cubic BAs in F-43m, +2% biaxial strain in the (110) plane by DD-r2SCANH -> theoretical electronic band gap 1.71 eV [experiment: unstrained BAs (cubic (zinc blende), F-43m): band gap 1.82 eV (single crystal, 300 K, UV-visible absorption)]
hexagonal Ti2RhPtPb2 in P-6m2 by PET-OMat-S (machine-learned potential) -> formation energy -0.23 eV atom⁻¹
tetragonal BaGa2 in I4_1/amd by PBEsol (remark: doubtful) -> polarization-averaged intraband plasma energy 2.839 eV, basal-plane Drude plasma energy ħω_p 2.654 eV, ωp ∥ c 3.178 eV
osbornite (TiN), +3.6% shear strain between [001] and [110] by GFN1-xTB (tight binding) -> strain energy per atom 3.822 meV/atom, σ_shear 3.654 GPa
tetragonal ordered CdSe0.5Te0.5 in I-42d by PBEsol -> theoretical minimum direct energy gap 0.501 eV
cubic MgHfIrAl in F-43m by LDA -> bulk modulus B0 171 GPa
SrRh3Ga2 in P6/mmm by HSE06 -> formation energy -0.80 eV atom⁻¹
cubic Ag3AsSe4 in P-43m by PET-OMAD-S (machine-learned potential) -> bulk modulus B0 54 GPa
orthorhombic Zn2InNO2 in Cmc2_1, on the lattice of Zn2GaNO2 by PBEsol -> theoretical minimum direct energy gap 0.344 eV
rhombohedral KGeP in R3m by WC -> theoretical electronic band gap 0.71 eV
tetragonal Ca3AlN3 in P4/mmm, +1% uniaxial strain along [001] by r2SCAN (remark: without LO-TO splitting) -> highest-frequency Γ mode without LO–TO splitting 976 cm-1
monoclinic PbSbO2Br in P2_1/m by DD-PBE0+SOC -> theoretical electronic band gap 3.63 eV [experiment: PbSbO2Br (alloy, I4/mmm): band gap 2.67 eV (UV/Vis diffuse reflectance)]
cubic MgTiPtCu in F-43m, on the lattice of MgTiPtPd by LDA -> density of states N(E) averaged over approximately EF ± 0.2 eV 0.855 states/eV per atom, mean Fermi velocity ⟨vF⟩ 3.016 10⁵ m/s
tetragonal Ti2VNi in P4/mmm by HISS -> theoretical electronic band gap 0.00 eV
tetragonal CuHg2GaSe4 in I-4, +2.25% shear strain between [110] and [001] by r2SCAN -> average distance from each atom to its closest neighbor 2.477 Å, minimum distance from Ga to its nearest neighbors 2.428 Å, longest Ga bond length in the first coordination shell 2.441 Å
orthorhombic KBa2BiO5 in Immm, -2% biaxial strain in the (010) plane by r2SCAN -> volume 18.4 A^3/atom
CaCuGe in P-6m2, on the lattice of SrCuGe by HISS -> density of states N(E) averaged over approximately EF ± 0.2 eV 0.416 states/eV per atom, mean Fermi velocity ⟨vF⟩ 7.183 10⁵ m/s
tetragonal Sb2CrO2Te3 in I4/mmm by PBEsol -> density of states N(E) averaged over approximately EF ± 0.2 eV 0.530 states/eV per atom, spin polarisation of the electronic states near the Fermi level 28.24 %, G_VRH 21.09 GPa, Young's modulus (Voigt–Reuss–Hill average) 57.62 GPa, elastic constant C11 108.4 GPa, elastic constant C12 83.67 GPa
hexagonal ZrTe in P6_3mc by LDA -> volume 26.3 A^3/atom [experiment: ZrTe (P-6m2): volume 23.63 Å³/atom (diffraction)]
monoclinic GaIn3As2PSb in Cm by r2SCAN+rVV10 -> formation energy -0.29 eV atom⁻¹
Ti2WAl5 in Pmm2 by PBEsol -> bulk modulus B0 132 GPa
rhombohedral KMgN3O6 in R3 by LDA -> effective mass of electrons 3.42 m_0
tetragonal RuRhAu2 in I-4m2 by LDA -> lowest Γ-point phonon frequency excluding acoustic modes (imaginary reported as negative) 131.3 cm-1
Li2TiF6 in P-31m by HSE06+BSE -> binding energy Eb of the lowest-energy direct exciton 3.317 eV, energy of the first bright exciton 4.456 eV, BSE refractive index at 589 nm 1.676
rhombohedral ScTiP2 in R-3m, at 15 GPa by HSE06 -> lowest Γ-point phonon frequency excluding acoustic modes (imaginary reported as negative) 249.6 cm-1
tetragonal Mn2P in I4/mcm, +2.4% shear strain between [001] and [110] by optB86b-vdW -> density of states N(E) averaged over approximately EF ± 0.2 eV 1.211 states/eV per atom, strain energy per atom 1.843 meV/atom, σ_shear 2.244 GPa
monoclinic NiFe5 in P2/m by EAM (force field) -> bulk modulus B0 123 GPa
trigonal SrSnWO6 in P312 by PBEsol (remark: doubtful) -> hole eff. mass (directional harmonic avg.) 6.030 m_0
monoclinic AlGaS2Te in Cc by evGW0@PBEsol -> theoretical electronic band gap 3.48 eV
zinc-blende Sn0.5Ge0.5, +3% biaxial strain in the (001) plane by HSE06 (remark: doubtful) -> theoretical electronic band gap 0.38 eV
Heusler NbCo2Al, +3% shear strain between [001] and [110] by PBEsol -> magnetization M 0.50 μ_B/atom [experiment: unstrained NbCo2Al (Fm-3m): saturation moment per atom 0.3375 μB]
rhombohedral RbTlO2 in R-3m by PBEsol -> lowest Γ-point phonon frequency excluding acoustic modes (imaginary reported as negative) 71.60 cm-1, mean κ_lat (T = 300 K) 4.007 W/(m·K), in-plane (⊥ c) lattice thermal conductivity at room temperature 4.573 W/(m·K), lattice thermal conductivity in the c direction at room temperature 2.876 W/(m·K), mean κ_lat of the monoisotopic crystal at room temperature 4.027 W/(m·K)